First-principles data

monoclinic Ge4SeTe3 (space group #6), +1.6% uniaxial strain along [100]; HSE12s; calculated Eg (direct) 0.626 eV
monoclinic Bi4SSeTe4 (space group #8); HSEsol; calculated Eg (direct) 1.065 eV
tetragonal AlHfTaO6 (space group #102), on the lattice of AlGeTaO6; DD-r2SCANH; calculated Eg (direct) 5.254 eV
triclinic C4H4N2O3 (space group #2); MGGAC; calculated Eg (direct) 3.250 eV
monoclinic LuBiO4 (space group #13); PBEsol+D3; calculated Eg (direct) 0.506 eV
hexagonal KLuO2 (space group #194), at 5 GPa; AM05; calculated Eg (direct) 4.020 eV
Ta2O5 (space group P-1); M06; calculated Eg (direct) 6.100 eV [experiment: Ta2O5 (Amm2): band gap 4.0 eV (powder, diffuse reflectance)]
CsAgPdSe2 (space group Imm2); HSE06 hybrid DFT; calculated Eg (direct) 1.061 eV; hole eff. mass (directional harmonic avg.) 0.643 m_0
In2Ge2O7 (space group C2/m), at 9 GPa; vdW-DF3-opt2; calculated Eg (direct) 2.386 eV [experiment: In2Ge2O7 (C2/m) at ambient pressure: band gap 4.43 eV]
monoclinic ZrSnSSe3 (space group #8), +1.6% biaxial strain in the (100) plane, other dimensions held; HISS (remark: doubtful); calculated Eg (direct) 0.935 eV
Mg2AsN3 (space group Cmce), on the lattice of Mg2PN3; HSE06 hybrid DFT; calculated Eg (direct) 4.133 eV
tetragonal Cd2GeSiN4 (space group #121); B3PW91; calculated Eg (direct) 2.204 eV